First-principles data

## GeSi<sub>5</sub> (space group Pmma)
DFT-PBE results
computed direct gap E<sub>g</sub>,dir: 0.717 eV

## TaNSe (space group C2/m)
HSE06@PBE results
computed direct gap E<sub>g</sub>,dir: 1.641 eV

## γ-Si<sub>3</sub>N<sub>4</sub> (space group Fd-3m), pressurized to 4.5 GPa
GFN1-xTB (tight binding) results
computed direct gap E<sub>g</sub>,dir: 4.626 eV
measured: Si3N4 (cubic spinel, Fd-3m) at ambient pressure: band gap 4.8 eV (powder, soft X-ray absorption and emission spectroscopy)

## Cd<sub>2</sub>ZnTe<sub>3</sub> (space group Imm2)
HSE06@PBE results
computed direct gap E<sub>g</sub>,dir: 1.626 eV

## SnGe<sub>3</sub>Si<sub>2</sub>N<sub>8</sub> (space group Pm), uniaxial strain ∥ [100]: -0.5%
HSE06@PBE results
computed direct gap E<sub>g</sub>,dir: 3.608 eV

## WMoSSe<sub>3</sub> (space group Cm), +5.4% shear deformation between [010] and [100]
GW (G0W0@PBEsol) results
remark: doubtful: the k-points may have missed a band edge, or a crossing of bands
computed direct gap E<sub>g</sub>,dir: 1.619 eV

## HfAsI (space group P3m1), +2% biaxial strain in the (0001) plane, other dimensions held
DFT-HSE06 results
remark: doubtful: the step to a band edge, which was taken from another method's bands, may not hold here
computed direct gap E<sub>g</sub>,dir: 2.575 eV

## W<sub>3</sub>MoSe<sub>8</sub> (space group Pmm2), uniaxial strain ∥ [010]: +2.4%
GFN1-xTB (tight binding) results
computed direct gap E<sub>g</sub>,dir: 1.464 eV

## stishovite (SiO<sub>2</sub>) (space group P4<sub>2</sub>/mnm), uniaxial strain ∥ [110]: +4.5%, transverse dimensions constant
GW (G0W0@PBE) results
computed direct gap E<sub>g</sub>,dir: 7.213 eV
measured: unstrained SiO2 (P42/mnm): optical gap 8.75 eV (single crystal, 290 K, optical absorption threshold)

## LuNbO4 (space group P-4m2)
HSE03 results
computed direct gap E<sub>g</sub>,dir: 3.247 eV

## In<sub>4</sub>Se<sub>3</sub>S (space group Cm), under biaxial strain of -1.5% in the (100) plane
r2SCAN+D3(BJ) results
computed direct gap E<sub>g</sub>,dir: 1.087 eV

## CsPbSnI<sub>5</sub> (space group Fmmm), uniaxial strain ∥ [010]: +1%, transverse dimensions constant
DFT-PBE results
computed direct gap E<sub>g</sub>,dir: 1.774 eV